First-principles data

HSE06 run on MnZnSe2 [Cm] finished: magnetic moment = 0.00 μB per atom
MACE-MPA-0+D3(BJ) (machine-learned potential) run on AlGa3Sb4 [P-43m], -2.4% biaxial strain in the (110) plane finished: volume per atom = 27.9 A^3/atom
rev-vdW-DF2 run on Pb3SeTe2 [P-6m2], on the lattice of Ca3SeTe2 finished: C33 = 109.3 GPa, C44 = 45.37 GPa
GFN1-xTB (tight binding) run on monoclinic W2Mo2S3Se5 [Pm, #6] finished: volume per atom = 18.5 A^3/atom
vdW-DF-cx run on trigonal Cd3HgZn2Se6 [P3m1, #156], ε_biax = -0.75% in the (0001) plane (remark: doubtful: the gap is so narrow that the bands may be crossed or inverted) finished: calculated E_g (direct) = 0.069 eV
PBEsol run on rhombohedral ScAlN2 [R-3m, #166] finished: ΔH_f = -1.67 eV atom⁻¹
PBEsol run on tetragonal MgNd [P4/mmm, #123], ε_biax = -1% in the (001) plane (remark: doubtful: the cell may not be fully relaxed) finished: unit-cell edge length c = 3.975 Å, ρ = 4.900 g/cc, average distance from each atom to its closest neighbor = 3.337 Å, shortest Mg nearest-neighbour distance = 3.337 Å, maximum distance from Mg to its first-shell neighbors = 3.337 Å, strain perpendicular to the (001) plane = 1.461 %
HSE06 run on Al2ScIn3N6 [C2] finished: calculated band-gap energy = 2.76 eV
PBEsol run on stannite Cu2ZnGeSe4, ε_biax = +1.5% in the (001) plane finished: a = 5.646 Å, unit-cell edge length c = 10.88 Å, ρ = 5.561 g/cc, average distance from each atom to its closest neighbor = 2.397 Å, shortest Ge nearest-neighbour distance = 2.430 Å, maximum distance from Ge to its first-shell neighbors = 2.430 Å [measured: unstrained Cu2ZnGeSe4 (I-42m): a = 5.61 Å (reported as stannite, Cu/Zn disorder likely, X-ray diffraction); unstrained Cu2ZnGeSe4 (tetragonal stannite, I-42m): density = 5.5 g/cm³ (observed)]
PET-MAD-S 1.6+D3(BJ) (machine-learned potential) run on trigonal Hg4Zn4S3Te5 [P3m1, #156] finished: B_0 = 51 GPa
PBE+D3(BJ) run on monoclinic AsAl2BN4 [Cm, #8] finished: ρ = 4.306 g/cc, average distance from each atom to its closest neighbor = 1.762 Å, a = 10.91 Å, b lattice parameter = 2.841 Å, unit-cell edge length c = 4.885 Å, β angle of the conventional unit cell = 94.84 °
PBEsol run on SnS2, nanosheet, +4% uniaxial strain along the shortest lattice vector, other dimensions fixed finished: lowest zone-center optical phonon frequency (negative if imaginary) = 184.4 cm^-1
PBE run on monoclinic IrAgCdSn [P21, #4] finished: a = 5.218 Å, b lattice parameter = 5.379 Å, unit-cell edge length c = 5.542 Å, ρ = 11.45 g/cc, average distance from each atom to its closest neighbor = 2.719 Å, β angle of the conventional unit cell = 97.82 °
PBEsol run on monoclinic TiNbMo2 [C2/m, #12], [001]–[010] shear strain: +4.5% finished: D(E) averaged from about 0.2 eV below to about 0.2 eV above E_F = 1.070 states/eV per atom, average Fermi velocity = 4.673 10⁵ m/s, energy difference ΔE with respect to the unstrained lattice = 7.753 meV/atom, shearing stress = 3.429 GPa
AM05 run on hexagonal Cu6GaBi [P-6m2, #187], ε_biax = -0.5% in the (0001) plane finished: calculated band-gap energy = 0.00 eV
PBE run on AlB3N4 [P3m1], +2% biaxial strain in the (11-20) plane finished: volume per atom = 7.4 A^3/atom
PBEsol+U run on rhombohedral ScBi2FeO6 [R3, #146], (0001) biaxial strain, ε_∥ = +2%, ε_⊥ = 0 finished: hole effective mass (harmonic mean over directions) = 1.308 mₑ, maximum atom-resolved spin moment = 4.204 μ_B, energy difference ΔE with respect to the unstrained lattice = 11.54 meV/atom, mean biaxial stress (tension positive) = 6.790 GPa
LDA run on CaGaGeH [P3m1], -1% biaxial strain in the (0001) plane (remark: doubtful: the gap is so narrow that the bands may be inverted) finished: hole effective mass (harmonic mean over directions) = 0.245 mₑ
HSE06 run on monoclinic InGaAl2As3Sb [P21, #4], at p = 6 GPa finished: calculated E_g (direct) = 1.605 eV
LDA run on GeBiSbS4, nanosheet, uniaxially strained in-plane by +4%, normal to a shortest lattice vector finished: calculated band-gap energy = 0.00 eV
PBEsol run on hexagonal ZnCdAsCl [P-6m2, #187] finished: ΔH_f = -0.23 eV atom⁻¹
r²SCAN run on rhombohedral Ta2Nb2WC5 [R-3m, #166] (remark: doubtful: the k-mesh, or the interpolation on it, may be too coarse) finished: D(E) averaged from about 0.2 eV below to about 0.2 eV above E_F = 0.365 states/eV per atom
HSE06@PBE run on tetragonal Ba2PbHf3O9 [P4/mmm, #123], at p = 5 GPa finished: calculated E_g (direct) = 5.032 eV
GFN1-xTB (tight binding) run on Ge, sheet finished: D(E) averaged from about 0.2 eV below to about 0.2 eV above E_F = 0.112 states/eV per atom, average in-plane Young's modulus of the sheet = 48.40 N/m
MACE-MPA-0 (machine-learned potential) run on rhombohedral Ge2Si3C3Sn2 [R3m, #160] finished: VRH shear modulus G = 37.05 GPa, E_Hill = 99.49 GPa, C11 = 150.8 GPa, C12 = 83.08 GPa, C13 = 71.11 GPa, C33 = 200.4 GPa
PBE+D3(BJ) run on antifluorite Mg2Pb finished: volume per atom = 26.0 A^3/atom [measured: volume = 26.38 Å³/atom (293 K, diffraction)]
r²SCAN run on tetragonal W2MoPd3Si3 [I4mm, #107], lattice fixed to that of W2MoGe3Si3 finished: calculated band-gap energy = 0.00 eV
LDA run on rhombohedral MgZnO2 [R-3m, #166], ε_biax = -1.5% in the (0001) plane (remark: without LO-TO splitting) finished: highest Γ-point phonon frequency = 568 cm^-1
GLLB-SC run on trigonal GaAlN2 [P3m1, #156], ε_biax = +1.6% in the (0001) plane finished: effective mass of electrons = 0.27 mₑ
rVV10 run on orthorhombic Ba2BiTaO6 [Pmm2, #25], lattice fixed to that of Pb2BiTaO6 finished: average distance from each atom to its closest neighbor = 2.137 Å, ⟨d⟩ from the Ba site to its 6 NNs = 2.785 Å
LDA run on orthorhombic PtNiGeSi [Pmn21, #31] finished: ΔH_f = -0.48 eV atom⁻¹
PBEsol run on orthorhombic SnGeSi2O8 [Cmm2, #35] finished: volume per atom = 9.2 A^3/atom